We ran DFT (r2SCAN) on Lu4Se3O4 in No. 38 and found that its formation energy is -3.04 eV/atom.
We ran HSEsol on the Au-Cu compound AuCu in No. 12 and found that its theoretical band-gap energy is 0.00 eV.
When unstrained ZnO (P63mc) is measured, the band gap is 3.3 eV (298 K). We ran mBJ on rocksalt ZnO (under uniaxial strain of +1.5% in the [001] direction, other dimensions fixed) and found that its theoretical Eg^dir is 4.189 eV.
When the Nb-Ru-Rh-Al compound NbRuRhAl in No. 119 is calculated with r2SCAN-L, the formation energy is -0.65 eV/atom.
When gallium aluminum phosphide (Ga2AlP3) in No. 21 (lattice parameters set to Ga2AlAs3 values) is calculated with DD-RSH-CAM, the theoretical Eg^dir is 2.135 eV.
Experiment gives unstrained Si (Fd-3m) a volume of 20.02 Å³/atom (300 K, diffraction). When open-framework Si (Si24) (biaxial ε∥ = -0.5%, (010) plane) is calculated with DFT-PBEsol, the cell volume per atom is 21.4 Å^3/atom.
When Cd4Hg2Se4TeS in No. 8 is calculated with hybrid DFT (HSE06) (remark: doubtful: it includes the strain energy of another functional's geometry), the E_mix (ref. Cd2HgSe2Te and Cd2HgSe2S, both Cm) is 4.497 meV atom⁻¹.
When wolframite-type MgWO4 is calculated with PET-OMAD-S (machine-learned potential), the minimum optical phonon frequency ω_min at the Γ point (imaginary modes negative) is 96.95 cm^-1.
When magnesium cadmium sulfide (Mg2Cd3S5) in No. 44 is calculated with DFT (r2SCAN), the largest Cd–ligand distance in the first coordination shell is 2.551 Å.
When Y3SiC in Pm-3m (on the lattice of Sc3SiC) is calculated with hybrid DFT (HSE06), the DOS within ~0.2 eV of EF is 0.263 states/eV per atom.
When BaTiP2O8 in P-3m1 is calculated with DFT (r2SCAN), the εs is 14.7.
We ran DFT (r2SCAN) on thallium yttrium telluride (TlYTe2) in No. 160 and found that its cell volume per atom is 35.3 Å^3/atom.
When W2TiSe4Te2 in P3m1 is calculated with r2SCAN+rVV10, the DOS within ~0.2 eV of EF is 0.299 states/eV per atom.
We ran PET-OMat-S (machine-learned potential) on cesium gold iodide (Cs3Au2I) in No. 71 (-3% uniaxial deformation along [001]) (remark: without LO-TO splitting) and found that its maximum zone-center phonon frequency (no LO-TO splitting) is 70 cm^-1.
When the Nb-In compound Nb5In3 in No. 65 is calculated with HSE12s, the DOS within ~0.2 eV of EF is 0.483 states/eV per atom.
We ran DFT-PBEsol on scandium palladium aluminum silicide (Sc3PdAl3Si2) in No. 189 and found that its cell volume per atom is 16.8 Å^3/atom.
When Nb8AsP7 in No. 35 is calculated with DFT (r2SCAN), the minimum optical phonon frequency ω_min at the Γ point (imaginary modes negative) is 92.31 cm^-1.
When AsSeCl in P3m1 is calculated with r2SCAN+D3(BJ), the theoretical Eg^dir is 1.387 eV.
When BaSr3In4N4 in I4mm is calculated with DFT-PBEsol, the DOS within ~0.4 eV of EF is 0.204 states/eV per atom, the Hill shear modulus is 34.19 GPa, the Young's modulus (Voigt–Reuss–Hill average) is 86.55 GPa, the maximum zone-centre phonon frequency ω_max of the modelled cell is 585.8 cm^-1, the E_mix (ref. SrInN and BaInN, both P4/nmm) is 14.56 meV atom⁻¹ and the Poisson's ratio νH in the Hill approximation is 0.266.
When the Zr-Ag-Cu compound ZrAgCu in No. 187 is calculated with DFT-PBEsol, the formation energy is -0.11 eV/atom.
We ran DFT (LDA) on Sc2Zr2SiGe3As4 in No. 42 (remark: doubtful: it includes the strain energy of another functional's geometry) and found that its E_mix (ref. ScZrGe2As2 and ScZrSi2As2, both P4mm) is 2.889 meV atom⁻¹.
We ran MACE-MPA-0+D3(BJ) (machine-learned potential) on vanadium fluoride (VF5) in No. 9 (under an applied pressure of 1.5 GPa) and found that its minimum optical phonon frequency ω_min at the Γ point (imaginary modes negative) is -29.68 cm^-1.
We ran DFT-PBEsol on wurtzite-stannite Cu2CdGeS4 in No. 31 and found that its formation energy is -0.45 eV/atom.
When Ga2AlPSb2 in No. 44 is calculated with PBEsol+D3(BJ), the theoretical band-gap energy is 0.20 eV.
We ran MACE-MPA-0 (machine-learned potential) on Ge4Si3C in No. 6 and found that its formation energy is 0.24 eV/atom.
When BaMgTeSe in No. 6 is calculated with DFT-PBEsol (remark: doubtful), the average electron effective mass is 0.54 m₀.
When Ir3In2Al in P4/mmm (+3.6% biaxial strain in the (001) plane, other dimensions held) is calculated with PET-OMat-S (machine-learned potential) (remark: without LO-TO splitting), the maximum zone-center phonon frequency (no LO-TO splitting) is 309 cm^-1.
When Ba2TiZrO6 in Amm2 is calculated with hybrid DFT (HSE06), the cell volume per atom is 14.0 Å^3/atom.
We ran hybrid DFT (HSE06) on BeCuAuSiSe4 in I-4 (remark: doubtful: the cell and its end members may not have kept one structure) and found that its E_mix (ref. BeCu2SiSe4 and BeAu2SiSe4, both I-42m) is 4.445 meV atom⁻¹.
When barium calcium aluminum arsenide (Ba2CaAl2As4) in No. 12 is calculated with DFT-PBEsol, the bulk elastic modulus is 45 GPa.
When Ti2VSi2Ge in No. 65 is calculated with hybrid DFT (HSE06), the formation energy is -0.47 eV/atom.
We ran hybrid DFT (HSE06) on D019 Fe3Ga in P63/mmc (+0.8% uniaxial strain along [0001]) (remark: doubtful) and found that its minimum optical phonon frequency ω_min at the Γ point (imaginary modes negative) is 83.35 cm^-1.